Computed values

half-Heusler NiTiGe (F4̄3m, No. 216) | GGA-PBEsol | V/N 14.6 A^3/atom
Al₂SeS (R3m, No. 160) | r2SCAN+rVV10 | computed lowest direct bandgap 2.776 eV
In₄TeSe₂S (P3m1, No. 156) | PBE+D3(BJ) (remark: without LO-TO splitting) | top zone-centre optical mode 245 cm⁻¹
brookite TiO₂ | GGA-PBEsol | cell parameter a 5.120 Å | lattice parameter b 9.173 Å | cell length c 5.444 Å | crystallographic density Dx 4.149 g/cm³ | average nearest-neighbor distance 1.875 Å | shortest O–neighbor distance in the first coordination shell 1.856 Å; vs experimental value: a = 9.19 Å (oP24, on the paper's own axes), density 4.14 g/cm³ (brookite)
Al₂LuLaO₆ (I4̄2m, No. 121), under biaxial strain of -2% in the (001) plane | SevenNet-l3i5 (machine-learned potential) | V/N 10.3 A^3/atom
cristobalite-like BPO₄, -1.5% [110] uniaxial strain | GGA-PBE | cell parameter a 4.402 Å | cell length c 6.743 Å | crystallographic density Dx 2.689 g/cm³ | average nearest-neighbor distance 1.484 Å | shortest O–neighbor distance in the first coordination shell 1.472 Å | first-shell O bond distance (max.) 1.543 Å; vs experimental value: unstrained BPO4 (I-4): density 2.81 g/cm³; unstrained BPO4 (tetragonal, ordered low-cristobalite superstructure, I-4): a = 4.338, c = 6.651 Å (293 K, powder X-ray diffraction with LaB6 standard)
TiHf (C2, No. 5) | MACE-MPA-0 (machine-learned potential) | formation energy 0.04 eV atom⁻¹
Hf₃BC₂ (I4/mmm, No. 139) | PET-OMAD-S (machine-learned potential) | B0 220 GPa
SnSi₂ (I4̄m2, No. 119), under biaxial strain of +1.6% in the (110) plane, other dimensions fixed | LDA | computed lowest direct bandgap 0.236 eV
VTa₃O₁₀ (Amm2, No. 38) | r²SCAN (remark: doubtful) | orientationally averaged effective hole mass (harmonic average) 4.828 m_e
CoIrRuTa (Pmmm, No. 47), -1.6% [100] uniaxial strain | LDA | density of states within about 0.2 eV of the Fermi energy 0.878 states/eV per atom | average vF 3.916 10⁵ m/s | E_strain 2.738 meV atom⁻¹ | longitudinal stress in uniaxial tension (+) or compression (−) -4.032 GPa
SnSiO₄ (C222₁, No. 20), lattice fixed to that of GeSiO₄ | MACE-MPA-0 (machine-learned potential) | B0 16 GPa